Computed values

Formula & Space group & System & Method & Remark & Result & experiment \\
\hline
MnCo₅Al₄ (110) surface & P4/mmm & slab: large & learned potential, on a structure that it relaxed and DFT didn't & - & MLIP adsorption energy of F (MLIP-relaxed structure, no DFT relaxation) -0.874 eV & - \\
CuHg₃Cd₈Te₁₂ & P1 & - & r2SCAN+rVV10 & - & formation energy -0.37 eV per atom & - \\
NaNdO₂ & I4₁/amd & - & DFT-HSE06 & 4f levels left out & calculated direct band gap 4.99 eV & - \\
AuSbTe (101) surface & C2/m & - & r2SCAN+rVV10 & - & work function Φ 4.79 eV & - \\
Nd₂Rh₄In₃ (312̄) surface & C2/m & - & DFT-r2SCAN & - & γ_surf 1.04 J m⁻² & - \\
defect chalcopyrite mercury selenogallate & I4̄ & - & r2SCAN+rVV10 & - & bulk modulus B_0 41 GPa & bulk modulus = 39 GPa (powder, high-pressure XRD to 13.2 GPa in methanol-ethanol) \\
Hf₆C₅S & C2/m & - & DFT-r2SCAN & - & volumetric mass density 12.11 g/cm^3; cohesive energy per atom 7.76 eV per atom; DOS at E_F 0.202 per eV per atom & - \\
La₆Ir₃Ga (101̄) surface & P2₁/m & - & DFT-r2SCAN & - & γ_surf 0.71 J m⁻² & - \\
La3InO6 & Cmc21 & interstitial Cl & the study of a defect (r2SCAN, against HSE06's band edges) & - & E_f(defect) at E_F = (E_V + E_C)/2 for the most favorable chemical potentials 3.10 eV; Cl_i formation energy (E_F at midgap, elemental Cl reference) 1.23 eV & - \\
BaHfN₂ & P4/nmm & - & r2SCANh & - & calculated direct band gap 2.34 eV; calculated band gap with SOC 2.25 eV; volumetric mass density 7.99 g/cm^3; energy relative to the most stable decomposition products -118 meV atom⁻¹ & smallest direct gap = 2.18 eV (298 K, diffuse reflectance), band gap = 2.17 eV (polycrystal, optical absorption edge) \\
antifluorite dimagnesium germanide & Fm3̄m & - & G0W0 with spin-orbit coupling & - & calculated electronic band gap 0.68 eV & band gap = 0.54 eV (polycrystal) \\
ScAu₂ (110) surface & I4/mmm & - & r2SCAN+rVV10 & - & work function Φ 4.32 eV & - \\